## LuV2O6 (C2/m)
SevenNet-0 (machine-learned potential) results
remark: doubtful: it relaxed to a cell whose proportions differ from the given one's by over 8%; without LO-TO splitting
ω_max(Γ): 912 cm^-1

## NaTaF6 (R-3m)
HSE06 results
energy at which optical absorption first reaches 10 per micrometre: 8.657 eV
optical reflectivity at a wavelength of 589 nm: 2.718 %
index of refraction at 589 nm: 1.395
589 nm extinction coefficient: 0.000
index of refraction at 193 nm: 1.517
193 nm extinction coefficient: 0.000

## SiSb (R3m, #160)
LDA results
C33: 37.20 GPa
C44: 18.29 GPa
isotropic Poisson ratio (VRH): 0.241

## ScCu3P2 (P-3m1)
r2SCAN-L results
volume: 14.1 A^3/atom

## Ni3N (P6322)
PBEsol results
N(E) within ~0.2 eV of EF: 0.598 states/eV per atom

## ordered HgGe0.5Si0.5P2 (I-4, #82)
WC results
computed Eg (direct): 0.557 eV

## InSb4Al2N7 (R3m, #160)
PBEsol results
N(E) within ~0.4 eV of EF: 0.274 states/eV per atom

## Rb4Te3Se (Pm)
HSE06 results
energy at which optical absorption first reaches 10 per micrometre: 2.376 eV
optical reflectivity at a wavelength of 589 nm: 20.84 %
index of refraction at 589 nm: 2.680
589 nm extinction coefficient: 0.021
index of refraction at 193 nm: 1.913
193 nm extinction coefficient: 1.427

## Ru-Cu-Al compound RuCuAl (Imma, #74)
PBEsol results
ΔEf: -0.10 eV atom⁻¹

## Cs2InBiI6 (cesium indium bismuth iodide) (R3, #146)
HSE06 results
computed energy band gap: 1.31 eV

## Hf3Ru2Ni (I4/mmm), I4/mmm order with 67% unlike pairs
MS0 results
N(E) within ~0.4 eV of EF: 0.606 states/eV per atom

## Rb3TcO4 (I-42m), +2% uniaxial strain along [100]
MACE-MPA-0 (machine-learned potential) results
energy relative to the unstrained structure: 1.142 meV per atom
σ_uniaxial (tensile > 0): 0.802 GPa

## MgLaCu2Sb2 (P-3m1)
PBEsol results
D_calc: 7.052 g/cm^3
mean nearest-neighbour distance: 2.772 Å
lattice constant a: 4.499 Å
lattice parameter c: 7.171 Å
⟨dNN⟩ (Cu site, 7-fold coordination): 2.787 Å

## CuAg3Hg2Si2S8 (P1, #1)
M06-HF results
computed Eg (direct): 6.987 eV

## Hf4SnS3Se7 (P3m1, #156), under uniaxial strain of +0.8% in the [1-100] direction
rev-vdW-DF2 results
volume: 24.4 A^3/atom

## Ti3TaCoAl5 (P4mm)
PET-OMat-S (machine-learned potential) results
K0: 125 GPa

## RbLa2TlSe4 (rubidium lanthanum thallium selenide) (P-6m2, #187)
rSCAN results
effective mass of electrons: 0.98 mₑ

## KZnCoH6 (P312)
HSE06 results
computed energy band gap: 3.06 eV

## C6H4ClN3 (P-1, #2), at a pressure of 0.5 GPa
r2SCAN+D3(BJ) results
lattice constant a: 6.275 Å
b-axis length: 6.897 Å
lattice parameter c: 7.863 Å
D_calc: 1.809 g/cm^3
mean nearest-neighbour distance: 1.219 Å
min. N–1NN distance: 1.314 Å
observed: C6H4ClN3 (P-1): a = 6.376, b = 7.08, c = 7.992 Å (single crystal, 100 K, single-crystal diffraction, on the paper's own axes)

## Li2HgBr4 (lithium mercury bromide) (Ama2, #40)
HSE06 results
D_calc: 4.195 g/cm^3
mean nearest-neighbour distance: 2.518 Å
lattice constant a: 8.494 Å
b-axis length: 8.524 Å
lattice parameter c: 11.68 Å

## Sr-Ni-Ga-Al compound SrNi2GaAl (I-4m2, #119)
HSE06 results
remark: doubtful: it includes the strain energy of another functional's geometry
ΔEf: -0.32 eV atom⁻¹

## Fe-Rh-Ni compound FeRhNi4 (Amm2, #38), +2% (001) biaxial strain
BEEF-vdW results
N(E) within ~0.2 eV of EF: 0.957 states/eV per atom
spin polarisation of the electronic states near the Fermi level: -62.87 %
largest local spin magnetic moment μ_spin: 2.870 μB

## Fe-Co-Ni compound FeCo2Ni2 (R3m, #160)
HSEsol results
remark: doubtful: the run may have ended in a false, metastable or unconverged electronic or spin state
N(E) within ~0.2 eV of EF: 0.496 states/eV per atom
spin polarisation of the electronic states near the Fermi level: -60.44 %
largest local spin magnetic moment μ_spin: 3.063 μB

## CuSbSeTe (R-3m)
LDA results
remark: doubtful: it includes the strain energy of another functional's geometry
ΔEf: -0.02 eV atom⁻¹

## Co-Al compound Co5Al7 (Amm2, #38), under +1.5% shear between [100] and [010]
HISS results
remark: doubtful: the cells may be in different spin or electronic states, so their differences needn't come from the stated change
net spin moment: 0.50 μ_B/atom

## NiGe (nickel germanide) (P2_13, #198)
PBEsol+DMFT results
largest paramagnetic-state d-shell local moment at long times: 0.031 μB
instantaneous d-shell moment (maximum over sites): 0.974 μB
quasiparticle mass enhancement 1/Z: 1.189

## C6H7N3O3 (P21/c), -0.8% biaxial strain in the (001) plane
rVV10 results
remark: doubtful
effective mass of electrons: 3.84 mₑ

## Zr5Ru4In (P4/mmm), +2.4% uniaxial strain along [100]
mBEEF results
remark: doubtful
N(E) within ~0.2 eV of EF: 0.317 states/eV per atom

## Nb-Co-Cu compound NbCoCu4 (F-43m, #216), +3% (001) biaxial strain
r2SCAN results
energy relative to the unstrained structure: 20.91 meV per atom
average in-plane stress (tensile positive): 8.664 GPa

## La4TiTeSe2 (I4/mmm)
PBEsol results
D_calc: 6.304 g/cm^3
mean nearest-neighbour distance: 3.013 Å
lattice constant a: 6.187 Å
lattice parameter c: 12.24 Å
⟨dNN⟩ (Ti site, 6-fold coordination): 3.037 Å

## Cu2CdGeSe2Te2 (Fmm2)
PET-OMAD-S (machine-learned potential) results
volume: 25.3 A^3/atom

## Zn2Bi2O7 (zinc bismuth oxide) (C2/m, #12), constrained to the Zn2V2O7 lattice
r2SCAN results
mean nearest-neighbour distance: 1.938 Å
⟨dNN⟩ (Bi site, 4-fold coordination): 1.964 Å